Calculated properties

* Sc2InN3 in Immm, (010) surface, 4.5 Å film: PBEsol ionization energy 4.17 eV
* fergusonite yttrium orthoniobate in C2/c, (010) slab, film thickness 16.4 Å: HSE06@PBE ionization energy 8.32 eV
* ordered MgS$_{0.25}$Se$_{0.75}$ in P$\bar{6}$m2, (11$\bar{2}$0) slab, film thickness 11.1 Å: revTPSS ionization energy 5.40 eV
* ordered Mg$_{0.75}$Zn$_{0.25}$O in P4/mmm, (110) slab, film thickness 10.7 Å: PBE ionization energy 4.86 eV
* Sc$_{2}$InGaO$_{6}$ in P$\bar{3}$m1, (10$\bar{1}$0) slab, film thickness 11.7 Å: PBE ionization energy 5.23 eV
* CuPt-ordered In$_{0.5}$Al$_{0.5}$P in R3m, (11$\bar{2}$0) slab, film thickness 12.1 Å: rVV10 ionization energy 5.55 eV
* BiSb$_{3}$Se$_{4}$Te$_{2}$, freestanding sheet: r2SCAN+D3(BJ) ionization energy 5.82 eV
* Li$_{4}$AlTaO$_{6}$ in Amm2, (010) slab, film thickness 10.3 Å: vdW-DF-C09 ionization energy 5.19 eV
* ordered GaTe$_{0.5}$Se$_{0.5}$ in Cm, freestanding sheet, 3-layer slab: LDA (remark: doubtful) ionization energy 4.47 eV
* Ga$_{2}$Al$_{2}$SiO$_{8}$ in C2/m, (001) slab, film thickness 14.9 Å: PBE0 ionization energy 8.07 eV
* InGaSTe in Pmn2$_{1}$, (100) slab, film thickness 4.1 Å: PBEsol ionization energy 5.37 eV
* Ga$_{2}$AlSbAs$_{2}$ in P3m1, (11$\bar{2}$0) slab, film thickness 8.3 Å: PBE+D3 ionization energy 4.90 eV
* β-tritin tetranitride, (0001) slab, film thickness 3.4 Å: BLYP ionization energy 5.85 eV; vs measured: Sn3N4 (Fd-3m): ionisation energy = 5.9 eV (film)
* ZrGeO4, (001) film, about 11 Å thick, with S for the outermost O: PBE ionization energy 6.05 eV
* ordered Mg$_{0.5}$Zn$_{0.5}$O in P4/mmm, (110) slab, film thickness 10.5 Å: HSE06@PBE ionization energy 5.80 eV
* CuInSSe in Cc, (010) slab, film thickness 12.2 Å: optB88-vdW ionization energy 5.17 eV
* Cd2ZnTe3 in Imm2, (010) surface, 6.7 Å film: PBEsol ionization energy 5.12 eV
* germanium(II) sulfide, freestanding sheet: PBE ionization energy 4.97 eV
* aluminum orthotantalate in C2/m, (001) slab, film thickness 18.6 Å: PBE0@PBE ionization energy 8.54 eV
* alpha-AgGaO2 in R-3m, (11-20) surface, 6.0 Å film: PBEsol ionization energy 5.43 eV
* CdZn$_{2}$S$_{2}$Se in I$\bar{4}$m2, (100) slab, film thickness 4.0 Å: HSE06@PBE ionization energy 6.52 eV
* TiCoBi in F$\bar{4}$3m, (110) slab, film thickness 6.3 Å: LAK ionization energy 4.20 eV
* elemental tin in P6$_{3}$/mmc, (0001) slab, H-capped slab of thickness 7.5 Å: PBE ionization energy 4.82 eV
* β-cristobalite SiO2 in I-42d, (110) surface, 5.3 Å film: PBEsol ionization energy 7.46 eV; vs measured: SiO2 (amorphous): ionisation energy = 9.4 eV
* cadmium dichloride in R$\bar{3}$m, freestanding sheet, 3-layer slab: LDA ionization energy 8.05 eV
* orthorhombic zinc silicon nitride, (010) slab, film thickness 15.6 Å: HSE06@PBE ionization energy 7.11 eV
* CaCl2, (001) film, about 10 Å thick, with Mg for the outermost Ca: HSE06@PBE ionization energy 8.52 eV
* gallium monoselenide, freestanding sheet: PBEsol ionization energy 5.88 eV
* gallium mononitride, (10$\bar{1}$0) slab, film thickness 11.0 Å: PBE0@PBE ionization energy 6.88 eV; vs measured: GaN (P63mc): ionisation energy = 7.5 eV (p-type; sum of electron affinity and band gap)
* rock-salt ZnO in Fm-3m, (001) surface, 8.5 Å film: PBE+D3(BJ) ionization energy 5.14 eV; vs measured: ZnO (P63mc): ionisation energy = 7.47 eV (valence band maximum relative to vacuum)
* aluminium trichloride in C2/m, freestanding sheet, 4-layer slab: r2SCAN+rVV10 ionization energy 8.13 eV
* wurtzite magnesium selenide in P6$_{3}$mc, (10$\bar{1}$0) slab, film thickness 3.7 Å: HSE06@PBE ionization energy 6.84 eV